First-principles data

| formula | space group | system | experiment | theory | remark | cell volume per atom [Å^3/atom] |
|---|---|---|---|---|---|---|
| MgPb2S5Sn2 | Imm2 | - | - | TM | - | 23.6 |
| Al2AsSb | P3m1 | - | - | PET-OMAD-S (machine-learned potential) | - | 25.9 |
| La2MgY | I-4m2 | - | - | mBEEF | - | 31.9 |
| RhTa5 | C2/m | - | - | MS1 | - | 16.9 |
| GaPSSe3 | P1 | +1.5% biaxial strain parallel to (001) | - | vdW-DF3-opt1 | - | 24.7 |
| A15 Mo3Sn | Pm-3n | - | - | TM | - | 16.4 |
| rhombohedral aluminum carbide | - | -3% [1-100] uniaxial strain | unstrained Al4C3 (R-3m): volume = 11.42 Å³/atom (diffraction) | DFT (r2SCAN) | - | 11.2 |
| Ga3AlP4 | R3m | -0.8% uniaxial strain along [0001] | - | GFN1-xTB (tight binding) | - | 22.1 |
| TiPtNi2 | Cmcm | - | - | DFT (PBEsol) | - | 12.5 |
| CuIn2AsTe2 | I-4m2 | - | - | hybrid DFT (HSE06) | - | 29.8 |
| Bi2Cs2O5 | P1 | -0.75% [100] uniaxial strain | - | BEEF-vdW | - | 25.2 |
| CdPb2S5Sn2 | R-3m | -1.5% biaxial strain parallel to (0001) | - | DFT (r2SCAN) | - | 24.2 |
| Nb5Zr2 | R-3m | - | - | SevenNet-l3i5 (machine-learned potential) | doubtful: it relaxed to a cell whose proportions differ from the given one's by over 8% | 19.7 |
| La4Sc | R-3m | - | - | rMS-RPBEl | - | 34.2 |
| Gd3AlC | Pm-3m | -1.2% biaxial strain in the (001) plane | - | DFT (PBEsol) | - | 22.7 |
| As4Ga5In2Sb3 | R3m | - | - | HSE12s | - | 27.0 |